We ran revTPSS on trigonal Al₃Pt₂ in P3̄m1, No. 164 (at 12 GPa) and found that its N(E) within ~0.2 eV of E_F is 0.167 states/eV per atom.
We ran GGA-PBEsol on Pb2ZrNbO6 in P4/mmm (-1% biaxial strain in the (001) plane) and found that its N(E) within ~0.2 eV of E_F is 0.426 states/eV per atom, its E(ε) − E(0) is 3.292 meV per atom and its mean biaxial stress (tension positive) is -3.893 GPa.
When a sheet of In2SeS (+0.5% biaxial strain in its plane) is calculated with GGA-PBE, the effective mass of electrons is 0.21 m₀.
When trigonal WMoN₂ in P3m1, No. 156 is calculated with r²SCAN, the volume per atom is 10.2 Å^3/atom.
We ran GGA-PBEsol on orthorhombic BiIn₂Br in Imm2, No. 44 (+0.75% biaxial strain in the (001) plane) and found that its a-axis lattice constant is 4.060 Å, its length of lattice vector b is 4.510 Å, its cell length c is 13.24 Å, its ρ is 7.102 g cm⁻³, its ⟨d_NN⟩ is 2.954 Å and its distance from bromine to the closest atom in its first coordination shell is 3.034 Å.
Experimentally, NaNiO2 (monoclinic Jahn-Teller distorted layered structure, C2/m) has an ordered moment of 1 μB (powder, for Ni, neutron diffraction). When triclinic sodium nickelate in P1̄, No. 2 is calculated with r2SCANh, the largest local magnetic moment (spin contribution) is 0.906 μB.
When trigonal lanthanum lutetium oxide in P3̄m1, No. 164 is calculated with GGA-PBEsol, the elastic stiffness c13 is 96.39 GPa, the elastic stiffness c33 is 160.1 GPa, the elastic stiffness c44 is 73.47 GPa, the Poisson's ratio ν_H in the Hill approximation is 0.391, the longitudinal acoustic velocity (polycrystalline average) is 4.658 km/s and the transverse wave speed c_T in a polycrystalline solid is 1.973 km/s.
When monoclinic Ni₄Fe₃ in C2/m, No. 12 (-2% biaxial strain in the (100) plane) is calculated with GGA-PBE, the a-axis lattice constant is 11.05 Å, the length of lattice vector b is 2.476 Å, the cell length c is 6.063 Å, the ρ is 8.624 g cm⁻³, the ⟨d_NN⟩ is 2.465 Å and the distance from iron to the closest atom in its first coordination shell is 2.464 Å.